Simulation summary

Compound & Symmetry & System & expt. & Functional & Remark & Result \\
\hline
YInSe$_3$ & #160 & - & - & optB86b-vdW & - & energy barrier for interlayer sliding 2.95 meV Å⁻² \\
Zr$_2$TaRu$_5$B$_2$ & #127 & (100) surface plane & - & DFT (r2SCAN) & - & DFT-r2SCAN CO adsorption energy -2.71 eV \\
YSeBr & #59 & - & - & hybrid DFT (HSE06) & - & calculated band-gap energy 3.30 eV \\
ZrGa$_2$ & #65 & - & - & DFT (r2SCAN) & - & crystal density 7.21 g/cc; E$_{compound}$ − E$_{competing}$ phases 26 meV/atom; energy of cohesion 4.41 eV per atom; electronic density of states at the Fermi level N(E$_F$) 0.31 per eV per atom \\
Ga2Se3 & P-3m1 & - & - & r2SCAN+rVV10 & - & energy barrier for interlayer sliding 3.01 meV Å⁻² \\
MgInAlTe$_4$ & #82 & - & - & hybrid DFT (HSE06) & - & calculated band-gap energy 2.18 eV \\
GaAl$_4$Sb$_5$ & #44 & - & - & DFT (r2SCAN) & - & shear modulus G 33 GPa; Young's modulus E 83 GPa \\
CuIn$_3$As$_2$Se$_2$ & #115 & - & - & hybrid DFT (HSE06) & - & calculated lowest direct bandgap 0.47 eV \\
YNiGa & Pnma & (201) surface, no spin & - & r2SCAN+rVV10 & - & workfunction 3.57 eV \\
AlVO3 & R-3 & - & - & hybrid DFT (HSE06) & - & largest local moment 1.50 μB; magnetization 0.00 T; ferromagnetic stabilization energy relative to the lowest competing magnetic order -34 meV per magnetic atom \\
MnN & P63/mmc & - & - & DFT (r2SCAN) & - & calculated band-gap energy 0.00 eV \\
Ag$_2$ZnSiTe$_4$ & #82 & - & - & r2SCAN+rVV10 & - & B$_0$ 50 GPa \\
Zr$_2$MnFe$_3$ & #166 & - & - & DFT (r2SCAN) & - & largest local moment 2.88 μB; magnetization 0.91 T; modulus of the electron spin polarization P(E$_F$) 15 %; ferromagnetic stabilization energy relative to the lowest competing magnetic order 88 meV per magnetic atom \\
Zr$_3$N$_4$ & #62 & oxygen in an interstitial position (O$_{\mathrm{i}}$) & - & the study of a defect in HSE06 (with r2SCAN's lattice and size correction) & - & HSE06 defect acceptor level above the VBM 1.10 eV; HSE06 energy separation between the deepest defect level and the nearest band edge 0.92 eV \\
AgRu(SO$_4$)$_2$ & #12 & - & - & DFT (r2SCAN) & - & V/N 12.7 Å³/atom \\
Ag8Zn3Sc4ZrF28 & P1 & (010) surface & - & DFT (r2SCAN) & may be polar & surface energy 0.48 J/m² \\
Sr$_3$Bi$_2$Se$_6$ & #166 & (0001) surface plane & - & r2SCAN+rVV10 & - & ionization potential 6.54 eV \\
wurtzite ZnTe & - & - & - & r2SCAN+rVV10 & - & magnetic moment per atom 0.00 μB/atom \\
Sb4Se3S3 & Pmc21 & start: r²SCAN & Sb4Se3S3 (alloy, Pnma): band gap = 1.33 eV (nanostructure, optical absorption) & GW (G0W0 from r2SCAN) & - & calculated band-gap energy 1.53 eV \\
CaCu$_2$P$_2$ & #139 & - & - & r2SCAN+rVV10 & - & ΔH$_f$ -0.66 eV per atom \\
Y$_3$Fe$_2$Ru$_4$ & #2 & - & - & DFT (r2SCAN) & - & shear modulus G 37 GPa; Young's modulus E 103 GPa \\
Ag$_{16}$BiMg$_8$Ga$_7$F$_{56}$ & #12 & - & - & DFT (r2SCAN) & - & V/N 13.1 Å³/atom \\
K3I2Br & P-3m1 & - & - & DFT (r2SCAN) & - & shear modulus G 7 GPa; Young's modulus E 18 GPa \\
Ni$_8$Si$_2$P & #12 & (111) surface plane, NSP calculation & - & DFT (r2SCAN) & perhaps lowered by a distortion & surface energy 2.15 J/m² \\
Ti$_5$VN$_4$ & #47 & - & - & DFT (r2SCAN) & - & magnetic moment per atom 0.00 μB/atom \\
Cu$_{16}$Cd$_7$ZnO$_{32}$ & #82 & - & - & DFT (PBEsol) & - & ΔH$_f$ -0.73 eV per atom \\
Li$_7$NbO$_6$ & #146 & - & - & r2SCAN+rVV10 & - & single-particle level of the hole polaron measured from the VBM 2.30 eV; E$_{ST}$ (hole) 0.838 eV \\
alpha-Hf & - & (21-30) surface plane & - & DFT (r2SCAN) & - & surface energy 2.05 J/m² \\
Zn$_8$AlSi$_7$Sb$_{16}$ & #82 & (121) surface plane & - & DFT (r2SCAN) & - & surface energy 0.72 J/m² \\
VFe4 & Fmmm & - & - & DFT (r2SCAN) & - & V/N 11.8 Å³/atom \\
Hf$_{36}$SnSi$_{17}$C$_{18}$ & #187 & - & - & DFT (r2SCAN) & - & crystal density 10.73 g/cc; E$_{compound}$ − E$_{competing}$ phases 126 meV/atom; energy of cohesion 7.07 eV per atom; electronic density of states at the Fermi level N(E$_F$) 0.36 per eV per atom \\
Pt$_3$Ge$_2$ & #62 & - & - & RPBE & - & energy of hydrogen adsorption with the revised Perdew–Burke–Ernzerhof (RPBE) functional -0.22 eV; RPBE adsorption energy difference E$_{ads}$(H) − E$_{ads}$(S) 0.21 eV \\